According to mBEEF, MgPt5 [Cmmm] (-0.75% uniaxial strain along [100]) has an electronic density of states near the Fermi level (within about 0.2 eV) of 0.756 states/eV per atom.
At the DFT-PBEsol level, TiRh4Zn2Ge [P4/mmm] shows a bulk modulus B of 218 GPa.
According to DFT-PBEsol, Mg2Cd2BeTe5 [R3m] (remark: doubtful) has an average lattice thermal conductivity at 300 K of 3.334 W/(m K), a c-axis lattice thermal conductivity at 300 K of 2.421 W/(m K) and an average lattice thermal conductivity of the isotopically pure crystal at 300 K of 3.398 W/(m K).
According to DFT-r2SCAN, MgCdZn2S4 [Cm] has an average electron effective mass of 0.21 m₀.
At the DFT-PBEsol level, CaMgGe [F-43m] shows a bulk modulus B of 44 GPa.
According to WC, LiZrSe2 [P-3m1] has an electronic density of states near the Fermi level (within about 0.2 eV) of 0.418 states/eV per atom and a mean Fermi velocity ⟨vF⟩ of 5.051 10⁵ m/s.
At the SevenNet-l3i5 (machine-learned potential) level, TaNbMo2 [P4/mmm] shows a formation enthalpy of -0.19 eV/atom.
At the DFT (LDA) level, PtCu2 [C2/m] shows an electronic density of states near the Fermi level (within about 0.2 eV) of 0.463 states/eV per atom.
According to DFT-PBEsol, Cs2ThI6 [P-3m1] has a calculated VBM–CBM gap of 3.01 eV.
According to vdW-DF, NaGeSb [R3m] has a formation enthalpy of -0.26 eV/atom.
At the DFT-HSE06 level, FrScO2 [I-42d] shows a calculated VBM–CBM gap of 4.62 eV.
According to DFT-PBEsol, Ta3MoSi2C2 [P3m1] has an average volume per atom of 13.3 Å³ per atom.
At the MS0 level, Ti3Si5 [P-62m] (on the lattice of Sc3Si5) shows an electronic density of states near the Fermi level (within about 0.2 eV) of 0.733 states/eV per atom.
According to DFT-HSE06, Au2Al2Se3S [P1] has a formation enthalpy of -0.65 eV/atom.
According to WC, VRuCuZn [F-43m] has an electronic density of states near the Fermi level (within about 0.2 eV) of 1.103 states/eV per atom, a mean Fermi velocity ⟨vF⟩ of 2.592 10⁵ m/s, a degree of spin polarisation around EF of 9.77 % and a largest single-site spin moment (m_max) of 0.286 μB.
At the DFT-HSE06 level, TiRuNi2 [P4/mmm] shows a Debye temperature from elastic constants of 483.4 K.
According to DFT-r2SCAN, MgCdZn3Se5 [R3m] has a calculated VBM–CBM gap of 1.64 eV.
According to HISS, Ge4S3Se3Te2 [P3m1] has a calculated VBM–CBM gap of 0.00 eV.
At the SOGGA11 level, W2IrNi [Pmm2] (remark: doubtful: differences from other cells or methods may come from unequal k-meshes, smearings or other settings; without LO-TO splitting) shows a maximum zone-center phonon frequency (no LO-TO splitting) of 219 cm⁻¹.
According to PET-OMat-S (machine-learned potential), Pb4SSe2Te [R3m] (remark: without LO-TO splitting) has a maximum zone-center phonon frequency (no LO-TO splitting) of 187 cm⁻¹.
According to DFT-r2SCAN, Nb2Ag [P4/nmm] has a (ρλ)_c of 13.39 10⁻¹⁶ Ω m².
According to DFT (LDA), Cs2AsF5 [I4mm] has a lowest optical phonon frequency at Γ (imaginary shown as negative) of 49.72 cm⁻¹, a mean clamped-ion dielectric constant of 2.406, a direction-averaged n(0) of 1.551 and an extraordinary minus ordinary refractive index of -0.032.
According to DFT-r2SCAN, Ge2N2O [Cmc21] (+1% uniaxial strain along [010]) has an average volume per atom of 13.9 Å³ per atom. Experimentally, unstrained Ge2N2O (Cmc21) has a volume of 13.68 Å³/atom (diffraction).
At the DFT-r2SCAN level, Pt4I3Br5 [P1] shows a mean clamped-ion dielectric constant of 6.575 and a direction-averaged n(0) of 2.564.